DFT results

- L12 Ni3Fe: LDA atomic volume 10.3 A^3/atom; vs experiment: volume 11.14 Å³/atom (diffraction)
- MoWC2 [No. 194]: LDA heat of formation -0.13 eV per atom
- Ba2RuAlO6 [No. 225], +4.5% shear, axes [110] and [001]: PBEsol (remark: not the ground state; without LO-TO splitting) highest phonon wavenumber at q = 0 (without LO–TO splitting) 721 cm^-1
- La2SnSe4 [C2/m]: PET-OMAD-S (machine-learned potential) heat of formation -1.40 eV per atom
- LaAg2Al2 [I4/mmm], +1.5% biaxial strain in the (110) plane: r²SCAN cell parameter a 4.533 angstrom, cell parameter along the c axis 10.63 angstrom, ρ 6.218 g/cm³, mean nearest-neighbor separation 2.777 angstrom, smallest first-neighbour distance of silver 2.643 angstrom, maximum first-shell bond length around silver 2.643 angstrom
- Mg4Cd2TeSe5 [P1], -2% uniaxial strain along [001]: PBEsol lowest Γ-point phonon frequency excluding acoustic modes (imaginary reported as negative) 37.12 cm^-1, average high-frequency dielectric constant 5.703, zero-frequency electronic refractive index (directional average) 2.388
- Pb6HgSTe6 [No. 160]: optB86b-vdW (remark: doubtful: it includes the strain energy of another functional's geometry) heat of formation -0.36 eV per atom
- TeSe2 [No. 92]: HISS+SOC calculated band gap 1.27 eV